Simulation summary

compound & symmetry & system & theory & remark & result & measured \\
\hline
cubic HgTe & F$\bar{4}$3m & - & PBE+D3(BJ) & without LO-TO splitting & highest zone-center phonon 109 cm⁻¹ & HgTe (zinc blende, F-43m): highest zone-centre phonon 116 cm⁻¹ (film, 1.5 K, resonant Raman scattering) \\
orthorhombic B$_2$N$_3$Sb & Cmc2$_1$ & - & PBEsol & - & volume 9 Å³ per atom & - \\
cubic GeTe & - & at 4 GPa & LDA & - & volume 24 Å³ per atom & GeTe (Fm-3m) at ambient pressure: volume 27.16 Å³/atom (diffraction) \\
TiCoNiSi6 & P3m1 & +1% uniaxial strain along [1-100] & AM05 & - & energy relative to the unstrained cell 0.519 meV/atom; uniaxial stress, positive in tension 1.359 GPa & - \\
rhombohedral AsGaInSb & R3m & - & PBE & - & volume 30 Å³ per atom & - \\
Br$_6$NiRu & - & nanosheet, in the RuNiCl$_6$ lattice & PBEsol & - & calculated smallest direct gap 0.271 eV & - \\
SiGe & P63/mmc & - & PET-OMat-S (machine-learned potential) & - & shear modulus (Hill average) 14.36 GPa; Young's modulus (Hill average) 39.84 GPa; energy relative to the Imm2 structure 374.1 meV/atom & - \\
HfSnO4 & P-3m1 & - & PBE+D3(BJ) & - & volume 14 Å³ per atom & - \\
tetragonal As$_2$Ni$_2$Sr & I4/mmm & - & r²SCAN & - & density of states within about 0.2 eV of the Fermi level 0.614 states/eV per atom & - \\
rhombohedral PtRu & R$\bar{3}$m & biaxial ε$_∥$ = +1%, (0001) plane & AM05 & - & calculated band gap 0.0 eV & - \\
ε-Fe2N-type CW$_2$ & - & biaxial ε$_∥$ = -0.75%, (0001) plane & PBEsol & - & density of states within about 0.2 eV of the Fermi level 0.575 states/eV per atom; energy relative to the unstrained cell 2.182 meV/atom; mean in-plane stress, positive in tension -3.907 GPa & - \\
monoclinic AlGaO$_6$Sc$_2$ & Cm & - & r²SCAN & doubtful: it includes the strain energy of another functional's geometry & formation energy -3.3 eV per atom & - \\